## Sc4SnC2Sb (P-6m2)
DFT-LDA results
volume: 17.1 Å3/atom

## FeGa (Pm-3m, no. 221)
PET-OMat-S (machine-learned potential) results
volume: 12.1 Å3/atom
experiment: FeGa (R-3m): volume = 13.33 Å³/atom (diffraction)

## TaV2C2 (R-3m, no. 166)
TM results
volume: 11.0 Å3/atom

## Sn2CSi5 (P-42m)
HISS results
volume: 19.8 Å3/atom

## delafossite YCuO2 (R-3m, no. 166), +2% biaxial strain in the (11-20) plane
vdW-DF3-opt1 results
volume: 15.5 Å3/atom

## Hf2SnSSe5 (P3m1, no. 156)
HSE06+D3(BJ) results
volume: 23.4 Å3/atom

## SrCaCo4Ge4 (Cmmm, no. 65)
GGA-PBEsol results
volume: 16.2 Å3/atom

## antiperovskite La3AlC
r²SCAN results
volume: 28.4 Å3/atom

## Zn3InAlSe5S (R3)
optB88-vdW results
volume: 24.8 Å3/atom

## ZnPbP2 (I-42d, no. 122), +2% biaxial strain in the (001) plane
HSE results
volume: 24.4 Å3/atom

## Sc2HfC2 (Immm, no. 71)
GAM results
volume: 15.2 Å3/atom

## Ti3In (I4/mmm)
HSE results
volume: 17.9 Å3/atom

## GdGaAl3 (I4mm, no. 107)
LDA+U results
volume: 18.7 Å3/atom

## V2In (I4/mmm, no. 139), +3% uniaxial strain along [001]
HSE results
volume: 16.0 Å3/atom

## MgAu2GeS2Se2 (C2)
r²SCAN results
volume: 24.8 Å3/atom

## Hf2InC (hafnium indium carbide) (R-3m, no. 166)
TM results
volume: 17.2 Å3/atom